First-principles data

DFT-r2SCAN run on MgRh6As4 (P-6m2) finished: calculated band gap = 0.0 eV
r2SCAN+U run on MgNi2F9 (P1) finished: density = 3.90 g/cm³, energy above competing phases = 70 meV/atom
the learned potential PET-OMATPES, at its own relaxed structure and not DFT's run on LiNi2Si3 (No. 191) finished: volume, as a learned potential alone relaxes it = 13.16 Å³ per atom, formation energy, as a learned potential alone relaxes it = -0.282 eV per atom, energy above rivals, as a learned potential alone relaxes it = 117 meV per atom
r2SCAN+rVV10 run on ZrNI (No. 129) finished: density = 5.83 g/cm³, energy above competing phases = 63 meV/atom, cohesive energy = 5.68 eV/atom [experiment: ZrNI (FeOCl type, Pmmn): density = 5.31 g/cm³ (X-ray density, X-ray powder diffraction)]
r2SCAN+rVV10 run on Ta8CoTe (No. 129) finished: volume = 18 Å³/atom
DFT-r2SCAN run on KNpO3 (No. 221) finished: volume = 16 Å³/atom
DFT-HSE06 run on ordered Mg0.5Zn0.5O (No. 141) finished: calculated band gap = 3.8 eV [experiment: Mg0.5Zn0.5O (alloy, P63mc): band gap = 4.5 eV (film)]
PBEsol+DMFT at 600 K, paramagnetic run on BeCoO2 (I-42d), double counting: following, kelvin: 600 finished: gap of the paramagnet by DMFT = 4.0 eV, paramagnet's largest lasting local moment along one axis by DMFT = 2.8 μB, largest instantaneous local moment along one axis by DMFT = 2.87 μB
DFT-r2SCAN run on SrZn2P2 (P-3m1) finished: formation energy = -0.8 eV/atom
HSE06+D3 run on Ni(NH3)2I2 (No. 44) finished: calculated least direct gap = 3.09 eV, density = 3.38 g/cm³
DFT-r2SCAN run on CaZnAl (No. 194) finished: shear modulus = 37 GPa, Young's modulus = 89 GPa
r2SCAN+rVV10 run on CsAgCl2 (No. 127) finished: magnetic moment = 0.0 μB/atom
DFT-r2SCAN run on Sr2ZnIrO6 (No. 87) finished: volume = 12 Å³/atom
HSE06+D3 run on As2Se2S (No. 36) finished: formation energy = -0.1 eV/atom
r2SCAN+rVV10 run on TiNi2P2 (No. 164) finished: density = 5.74 g/cm³, energy above competing phases = 22 meV/atom, cohesive energy = 5.24 eV/atom, states at Fermi level = 0.86 per eV per atom
DFT-PBE run on LiTaN2 (R-3m) finished: formation energy = -1.0 eV/atom